Computed values

orthorhombic BiInSe3 (bismuth indium selenide) [Pnma] was studied in r²SCAN+rVV10, where its volume equals 27 Å^3/atom.
Within r2SCAN, monoclinic CaFeO(BO3) [Pm] is found to have a volume of 11 Å^3/atom.
Ca2Hf3O8 [C2/m] was studied in r2SCAN, where its volume equals 14 Å^3/atom.
Within r2SCAN, LuTaN3 [Pbam] is found to have a volume of 13 Å^3/atom.
tetragonal AgNiFeF6 (silver nickel iron fluoride) [P4_2/mmc] was studied in r²SCAN+U, where its volume equals 13 Å^3/atom.
Within r²SCAN+U, tetragonal CrWCl4F2 [P4/m] is found to have a volume of 21 Å^3/atom.
Within r2SCAN, cubic V-Re compound VRe3 [Fm-3m] (non-spin-polarized) is found to have a volume of 14 Å^3/atom.
orthorhombic Li2Ge2Se5 [Cmc2_1] was studied in r2SCAN, where its volume equals 25 Å^3/atom.
Within PBE0, tetragonal Sr2HfGeO6 [I4/m] is found to have a volume of 12 Å^3/atom.
LiSr2TiN3 [P4/nmm] was studied in r2SCAN, where its volume equals 15 Å^3/atom.
orthorhombic potassium metaphosphate [Pnma] was studied in PBE, where its volume equals 17 Å^3/atom. In experiments on it, the volume is 17.11 Å³/atom (diffraction).
BaMnAsF [P4/nmm] was studied in r²SCAN+U, where its volume equals 22 Å^3/atom.
MnCoAs [Pnma] was studied in r2SCAN, where its volume equals 13 Å^3/atom.
orthorhombic Eu3FeO6 (europium iron oxide) [Cmc2_1] was studied in r2SCAN, where its volume equals 14 Å^3/atom.
monoclinic tin(IV) selenite [P2_1/c] was studied in PBE, where its volume equals 16 Å^3/atom.
Within r2SCAN, trigonal europium(II) phosphate [P-3m1] is found to have a volume of 14 Å^3/atom.
Within HSEsol, MgCd2WO6 [C2/m] is found to have a volume of 11 Å^3/atom.
Within r2SCAN, NbNiP2 [Pnma] is found to have a volume of 14 Å^3/atom. Experimentally, it has a volume of 13.78 Å³/atom (diffraction).
Within PBE, hexagonal Ca3La2Ir3O12 (calcium lanthanum iridium oxide) [P-62m] is found to have a volume of 13 Å^3/atom.
Within r²SCAN+rVV10, Cr3Si11O16Se9 [C2/m] is found to have a volume of 18 Å^3/atom.
Within r2SCAN, Fe5CoP2 [P1] is found to have a volume of 11 Å^3/atom.
Within r²SCAN+rVV10, orthorhombic K2Ag2GeS4 [Fddd] is found to have a volume of 24 Å^3/atom. When K2Ag2GeS4 (C2/c) is measured, the volume is 24.66 Å³/atom (diffraction).
U2Ge [Pnma] was studied in r2SCAN, where its volume equals 22 Å^3/atom.
rhombohedral AgScSe2 (silver scandium selenide) [R-3m] was studied in r2SCAN, where its volume equals 26 Å^3/atom.